PET-OMAD-S (machine-learned potential) gives Ru₅Pt in P6̄m2, hexagonal an E_form of 0.0 eV per atom. DFT (PBEsol) gives ordered In₀.₅Ga₀.₅As in P3m1, trigonal (under an applied pressure of 6 GPa) a unit-cell edge length a of 4.023 Å, a c-axis lattice parameter of 6.684 Å, a mass per unit volume of 5.928 g/cm3, an average nearest-neighbor distance ⟨dNN⟩ of 2.437 Å and an average of the 4 shortest interatomic distances from the As site of 2.480 Å. SevenNet-l3i5 (machine-learned potential) predicts that CuZnO₂ in P3m1, trigonal has a Hill shear modulus of 10.69 GPa, a VRH Young's modulus of 31.17 GPa, an elastic modulus C11 of 159.9 GPa, an elastic modulus C12 of 127.9 GPa, an elastic modulus C13 of 101.3 GPa and an elastic modulus C33 of 146.5 GPa. DFT (PBEsol) predicts that a sheet of PbSn3O4 (remark: doubtful) has a unit-cell edge length a of 5.424 Å. DFT (PBEsol) predicts that a 2D sheet of AgBiCl₄ (remark: doubtful) has a hole conductivity effective mass (directional harmonic mean) of 1.336 m₀. DFT (PBEsol) gives ordered Sn₀.₃₇₅Si₀.₁₂₅Ge₀.₅ in P4̄3m, cubic (under biaxial strain of +1.2% in the (001) plane) a mass per unit volume of 5.215 g/cm3, an average nearest-neighbor distance ⟨dNN⟩ of 2.529 Å, a shortest Si–X distance (X in the first shell) of 2.461 Å, a longest Si bond length in the first coordination shell of 2.461 Å and an ε⊥ (normal to the (001) plane) of -1.070 %. mBJ gives K₂LiSb in Cmcm, orthorhombic an electron effective mass of 0.27 m₀. DFT (PBEsol) predicts that ordered WS₀.₅Se₁.₅ in Pmn2₁, orthorhombic (+5.4% [100]/[010] shear strain) has a calculated Eg^dir of 1.200 eV. DFT (PBE) predicts that wurtzite CdTe has a B0 of 35 GPa. As measured, CdTe (zincblende, F-43m) has a bulk modulus of 42 GPa (powder, high-pressure XRD). PET-OMat-S (machine-learned potential) gives Ni₂Cu₃Al in Pm, monoclinic a B0 of 152 GPa. DFT (PBE) gives SnGeSeTe in R3m (-0.5% biaxial strain in the (11-20) plane) a cell volume per atom of 28 Å³ per atom. rev-vdW-DF2 predicts that hexagonal Ge₂Sb₂Te₅ in P3̄m1, trigonal (uniaxial strain ε = +2% along [112̄0]) has a unit-cell edge length a of 4.285 Å, a c-axis lattice parameter of 17.00 Å, a mass per unit volume of 6.234 g/cm3, an average nearest-neighbor distance ⟨dNN⟩ of 3.000 Å, a shortest Te–X distance (X in the first shell) of 2.986 Å and a longest Te bond length in the first coordination shell of 3.201 Å. In experiments on unstrained Ge2Sb2Te5 (trigonal, P-3m1), a = 4.226, c = 17.281 Å (single crystal) and the density is 6.441 g/cm³ (X-ray density). DFT (PBEsol) gives In₂GaAlN₄ in R3m, rhombohedral an electron effective mass of 0.07 m₀. DFT (PBEsol) gives CuAl₂ in I4/mmm, tetragonal a cell volume per atom of 14 Å³ per atom. As measured, CuAl2 (I4/mcm) has a volume of 14.96 Å³/atom (diffraction). rVV10 gives GeBi₄Te₇ in P3̄m1, trigonal (under an applied pressure of 2 GPa) (remark: without LO-TO splitting) a highest phonon wavenumber at q = 0 (without LO–TO splitting) of 145 1/cm. PBE+U gives Li₂Co₃BiO₈ in R3̄m, rhombohedral a unit-cell edge length a of 5.786 Å and a c-axis lattice parameter of 15.22 Å.